{"compound": "La4CoBi", "space_group": "C2/m", "method": "r2SCAN meta-GGA", "Vzz(Co) [×10²¹ V/m²]": -10.6, "ηQ(Co)": 0.28, "unsigned quadrupole coupling constant (QCC) of Co [MHz]": 108, "max. NQR freq. (Co) [MHz]": 22.9, "Vzz(Bi) [×10²¹ V/m²]": 18.6, "ηQ(Bi)": 0.41}
{"compound": "LiBaAsF6", "space_group": "P312", "method": "r2SCAN meta-GGA", "formation energy [eV/atom]": -2.99}
{"compound": "Ba2BiScTi2O9", "space_group": "Cmmm", "method": "HSE06 hybrid DFT", "theoretical band gap [eV]": 3.48}
{"compound": "La6Pt2AsSe3", "space_group": "C2/m", "method": "r2SCAN+rVV10", "D(EF) [per eV per atom]": 0.70}
{"compound": "hafnium(IV) nitride", "space_group": "Pnma", "method": "r2SCAN meta-GGA", "theoretical band gap [eV]": 1.37, "expt.": "Hf3N4 (I-43d): band gap 1.8 eV (at an unstated temperature, by x-ray absorption and emission)"}
{"compound": "Hf5CrRu4", "space_group": "Pmma", "method": "r2SCAN meta-GGA", "magnetic moment per atom [Bohr magnetons per atom]": 0.00}
{"compound": "Rb2AcUTe4", "space_group": "P2/m", "method": "r2SCAN+rVV10", "shortest U–Te bond length [angstrom]": 3.22, "shortest Ac–Te bond length [angstrom]": 3.32, "shortest Rb–Te bond length [angstrom]": 3.62}
{"compound": "K2MnCrCl6", "space_group": "I4/m", "method": "r2SCAN+U+rVV10", "Vzz(K) [×10²¹ V/m²]": -0.84, "ηQ(K)": 0.00, "unsigned quadrupole coupling constant (QCC) of K [MHz]": 1.22, "max. NQR freq. (K) [MHz]": 0.611, "Vzz(Mn) [×10²¹ V/m²]": -2.70, "ηQ(Mn)": 0.00}